r²SCAN+rVV10 run on Mg6GaGe2 in P-62m, (30-32) surface finished: surface energy = 0.93 J/m²
r²SCAN+rVV10 run on tetragonal ordered BeTe0.75Se0.25 in P-4m2, #115, (201)-oriented surface (remark: may be polar) finished: surface energy = 0.71 J/m²
r²SCAN run on trigonal Ag2CaTe2 in P-3m1, #164 finished: density = 6.15 g/cm³, energy above competing phases = 16 meV/atom, cohesive energy = 3.29 eV/atom
r²SCAN with independent particles and HSE06's gap, where absorption reaches 1 per μm run on fergusonite LuNbO4 in C2/c (remark: by direct transitions alone, 0.18 eV above the indirect gap) finished: photon energy at which absorption reaches 1 per μm = 5.41 eV
r²SCAN run on rhombohedral ULu6O12 in R-3, #148, (0001)-oriented surface finished: ionization potential = 6.08 eV
r²SCAN run on rhombohedral ZrScN2 in R-3m, #166 finished: bulk modulus = 237 GPa
r²SCAN run on hexagonal Ga3ZnTi5 in P6_3/mcm, #193 finished: computed band gap = 0.00 eV
Boltzmann equation in r²SCAN run on orthorhombic lithium metagallate (LiGaO2) in Pna2_1, #33 finished: share of the lattice thermal conductivity that is tunnelling between modes at 300 K by the Boltzmann equation in r2SCAN = 0.96 %, ratio of the best direction's lattice thermal conductivity to the worst's at 300 K by the Boltzmann equation in r2SCAN = 1.16, lattice thermal conductivity in its worst direction at 300 K by the Boltzmann equation in r2SCAN = 20.05 W/(m K), mean width of the phonons, as a share of their frequency, at 300 K by the Boltzmann equation in r2SCAN = 0.93 %, mean lattice thermal conductivity in r2SCAN at 300 K = 21.7 W/(m K) [experiment: thermal conductivity 17 W/(m K) (single crystal, 295 K, 3-omega)]
r²SCAN run on A15 V3Si in Pm-3n, (100) surface finished: work function = 3.76 eV [experiment: V3Si (A15 (beta-tungsten structure), Pm-3n): work function 4.4 eV ((001) face, previous measurement quoted)]
r²SCAN run on CaSc2Te4 in C2/m finished: bulk modulus = 37 GPa
r²SCAN+rVV10 run on rhombohedral SrZrB2O6 in R-3, #148 finished: formation energy = -3.21 eV per atom
r²SCAN run on orthorhombic Sn3Li4 in Immm, #71 finished: phonon-limited resistivity at 300 K along the best direction in r2SCAN = 10.01 μΩ cm
r²SCAN, on the structure from r²SCANh, of the electrons alone, at long wavelengths run on orthorhombic SbAsSe3 in Pnma, #62 finished: refractive index in r2SCAN = 3.836, birefringence in r2SCAN = 1.228
r²SCAN run on orthorhombic ordered In0.25Ga0.75N in Pmn2_1, #31, (010)-oriented surface finished: surface energy = 1.68 J/m²
r²SCAN run on orthorhombic BeGdCsTe3 in Cmcm, #63 finished: volume = 36.3 Å³ per atom
r²SCAN run on Ce5Hf2O12 in C2/m, (11-2) surface finished: work function = 3.10 eV
GGA-PBEsol run on β-NaFeO2-type magnesium silicon nitride, temperature: 300 finished: lattice thermal conductivity in its best direction at 300 K by the Boltzmann equation in PBEsol = 55.01 W/(m K), mean lattice thermal conductivity with one isotope of each element at 300 K by the Boltzmann equation in PBEsol = 54.67 W/(m K), share of the heat-carrying phonons' scattering that is by four-phonon collisions at 300 K by the Boltzmann equation in PBEsol = 2.5 %, free path beyond which half of the heat is carried at 300 K by the Boltzmann equation in PBEsol = 195.0 nm, lattice thermal conductivity along a at 300 K by the Boltzmann equation in PBEsol = 47.86 W/(m K), lattice thermal conductivity along b at 300 K by the Boltzmann equation in PBEsol = 55.01 W/(m K) [experiment: thermal conductivity 21.9 W/(m K) (ceramic)]
r²SCAN+rVV10 run on wurtz-stannite MgCu2SiS4 finished: mean linear thermal expansion at 300 K in the full quasi-harmonic approximation by r2SCAN = 8.8 10⁻⁶/K, share of the positive part of the expansion at 300 K that modes with a negative Grüneisen parameter cancel, by r2SCAN = 3 %, mismatch between 17 × 10⁻⁶/K and the mean linear thermal expansion at 300 K by r2SCAN with dispersion forces = 8.53 10⁻⁶/K
PBEsol, on the structure from B3LYP, of the electrons alone, at long wavelengths run on LiSrN in P42/mmc finished: refractive index in PBEsol = 2.612, birefringence in PBEsol = 0.283
vdW-DF3-opt2 run on rhombohedral Sc2GeTe4 in R-3m, #166 finished: volume = 28.7 Å³ per atom
isotropic Eliashberg theory in r²SCAN run on rock-salt InAs in Fm-3m finished: superconducting temperature by isotropic Eliashberg theory = 8.2 K
r²SCAN run on monoclinic InSc2S4 in C2/m, #12 finished: density = 3.43 g/cm³, energy above competing phases = 68 meV/atom, cohesive energy = 4.89 eV/atom
r²SCAN run on cubic strontium titanium trioxide, (110)-oriented surface finished: ionization potential = 6.31 eV [experiment: SrTiO3 (cubic perovskite, Pm-3m): ionisation energy 7.5 eV ((001) face, photoelectron spectroscopy)]
r²SCAN run on AcHf2N3 in P-3m1 finished: width of the hyperbolic range of photon energy = 0.00 eV, chroma C* = 53, lightness L* = 77, redness a* = 3, yellowness b* = 53, least plasma energy over polarisations = 4.28 eV